1. SnTi2 in P6_3/mmc, hexagonal: PET-OMat-S (machine-learned potential) mean atomic volume 18.4 Å³/atom; vs measured: volume = 17.81 Å³/atom (diffraction)
2. SiSe2 (silicon diselenide) in P-3m1, trigonal: r2SCAN+D3(BJ) mean atomic volume 21.5 Å³/atom; vs measured: SiSe2 (Ibam): volume = 28.28 Å³/atom (diffraction)
3. SrCl2 (strontium chloride) in P-3m1, trigonal: HSE06+D3 mean atomic volume 32.6 Å³/atom; vs measured: SrCl2 (Fm-3m): volume = 28.30 Å³/atom (diffraction)
4. MgK2GeS4 in I-42m, tetragonal: BLYP+D3 mean atomic volume 25.2 Å³/atom
5. Pb (lead) in Im-3m, cubic, +0.5% uniaxial strain along [001]: LDA mean atomic volume 28.9 Å³/atom; vs measured: unstrained Pb (Fm-3m): volume = 30.33 Å³/atom (diffraction)
6. PdCuNi10 in P-6m2, hexagonal: PBEsol mean atomic volume 10.9 Å³/atom
7. ReW3S8 in P-6m2, hexagonal: r2SCAN+D3(BJ) mean atomic volume 17.9 Å³/atom
8. PSF3 (thiophosphoryl fluoride) in Pmn2_1, orthorhombic, at 4 GPa: HSE06+D3 mean atomic volume 15.3 Å³/atom
9. AlSCl in R3m, rhombohedral, -0.8% uniaxial strain along [11-20]: r2SCAN+D3(BJ) mean atomic volume 22.8 Å³/atom
10. AgVO3 (silver metavanadate) in R-3, rhombohedral: HSE06 mean atomic volume 12.1 Å³/atom; vs measured: AgVO3 (C2/c): volume = 14.08 Å³/atom (diffraction)
11. PtFe2 in C2/m, monoclinic: PBEsol mean atomic volume 12.9 Å³/atom
12. In2C3P6 in Cmmm: PBEsol (remark: doubtful: it relaxed to a cell whose proportions differ from the given one's by over 8%) mean atomic volume 19.5 Å³/atom
13. Hg2Cd2MgTe5 in I-4m2, tetragonal, -1% uniaxial strain along [001]: PET-MAD-S 1.6 (machine-learned potential) mean atomic volume 35.0 Å³/atom
14. Ru3MoSi2 in P4/mmm, tetragonal: r2SCAN+rVV10 mean atomic volume 13.0 Å³/atom
15. SnZnCu2S2Se2 in Fmm2, orthorhombic: r2SCAN mean atomic volume 21.4 Å³/atom
16. LuKO2 in P6_3/mmc, hexagonal: MACE-MPA-0 (machine-learned potential) mean atomic volume 15.5 Å³/atom
17. WCa2SeO8 in P2/c, monoclinic, +2.25% uniaxial strain along [100]: r2SCAN mean atomic volume 12.9 Å³/atom
18. PtRbO6I in P312, trigonal: PBEsol mean atomic volume 16.5 Å³/atom
19. Rh8Ge in I4/mmm, tetragonal: PBEsol mean atomic volume 13.6 Å³/atom
20. TlInB2O6 in R-3, -3% biaxial strain in the (11-20) plane: LDA mean atomic volume 10.5 Å³/atom
21. Ti4O5 in I4/m, tetragonal, +3% uniaxial strain along [001]: GFN1-xTB (tight binding) mean atomic volume 10.0 Å³/atom
22. BaMg2AsBi in P3m1: PET-OMat-S (machine-learned potential) mean atomic volume 31.3 Å³/atom
23. Ga2Ni2Sr in I4/mmm, tetragonal: HISS (remark: doubtful: it relaxed to a cell whose proportions differ from the given one's by over 8%) mean atomic volume 18.4 Å³/atom
24. In4PAsSb2 in Aem2, orthorhombic, at 2 GPa: PBEsol mean atomic volume 29.4 Å³/atom
25. Ge2Ga2S5 in P-3m1, trigonal, -2.4% biaxial strain in the (0001) plane: rev-vdW-DF2 mean atomic volume 18.7 Å³/atom
26. Pd3Se4 in C2/m, monoclinic: PBEsol mean atomic volume 18.9 Å³/atom
27. Nb5Ba2O9 in P4/mmm, tetragonal, +2.25% biaxial strain in the (100) plane: HSE06 mean atomic volume 13.7 Å³/atom; vs measured: unstrained Nb5Ba2O9 (P4/mmm): volume = 13.29 Å³/atom (diffraction)
28. VSi in P2_13, cubic: PBEsol mean atomic volume 12.9 Å³/atom
29. Nb3TiC4 in Pmm2, orthorhombic: r2SCAN mean atomic volume 12.1 Å³/atom
30. PbSnCd2Se4 in R3m: r2SCAN mean atomic volume 25.6 Å³/atom
31. SrAg3Al2 in P6/mmm, +1.5% uniaxial strain along [0001]: PBEsol mean atomic volume 20.2 Å³/atom
32. B8 barium oxide, -2.4% biaxial strain in the (11-20) plane: WC mean atomic volume 19.7 Å³/atom